First-principles data

According to GGA-PBEsol, AsLiMn (P4/nmm, tetragonal) has a density of electronic states g(E) within roughly 0.2 eV on either side of the Fermi level of 0.409 states/eV per atom, a spin polarization around the Fermi energy of 10.90 % and a maximum local spin moment of 1.678 Bohr magnetons. When AsLiMn (tetragonal, antiferromagnetic, P4/nmm) is measured, the ordered moment is 3.72 μB (for Mn, 1.6 K, neutron powder diffraction).
According to LDA, CsCuCl3 (cesium trichlorocuprate(II)) (P6_3/mmc, hexagonal) has a density of electronic states g(E) within roughly 0.2 eV on either side of the Fermi level of 1.065 states/eV per atom.
According to SevenNet-l3i5 (machine-learned potential), Br3Cl3Cs2Pb2 (Pmm2, orthorhombic) has a volume per atom of 41 Å³ per atom.
At the SevenNet-0 (machine-learned potential) level, IrSb3 (Im-3) (-0.8% uniaxial strain along [111]) shows a strain-induced change in total energy of 0.272 meV atom⁻¹ and a uniaxial stress (tension positive) of -0.419 GPa.
According to PET-OMat-S (machine-learned potential), CuS2Ti (P-3m1, trigonal) has a volume per atom of 15 Å³ per atom.
At the LDA level, GeHfO8SiTi (I-4m2, tetragonal) (lattice fixed to that of HfZrSiGeO8) shows a calculated smallest direct gap of 2.772 eV.
According to GGA-PBEsol, K2MnS2 (Ibam) (-0.8% uniaxial strain along [100]) has a longest S–neighbour distance in the first coordination sphere of 2.404 Å and an avg. transverse strain εT of 0.281 %.
At the PBE0 level, Mg3O4Zn (Pm-3m, cubic) shows a calculated Eg of 5.1 eV.
According to HSE06@PBE, AlGa2InO6 (R3, rhombohedral) (-1% equibiaxial strain in (0001)) has a calculated Eg of 4.2 eV.
According to GGA-PBE, c-boron nitride has a volume per atom of 6 Å³ per atom. When it is measured, the volume is 5.91 Å³/atom (diffraction).
According to PET-OMat-S (machine-learned potential), In2As3Al3N8 (Pm) has a volume per atom of 13 Å³ per atom.
According to EAM (force field), Co2FeNi (P4/mmm, tetragonal) (-0.5% equibiaxial strain in (100)) has a volume per atom of 11 Å³ per atom.